Calculated properties

compound & measured & functional & mean atomic volume [A^3/atom] \\
\hline
hexagonal tantalum diboride & volume 8.93 Å³/atom (diffraction) & hybrid DFT (HSE06) & 9.0 \\
thiospinel zinc thiochromite & volume 17.78 Å³/atom (diffraction) & r²SCAN0 & 17.9 \\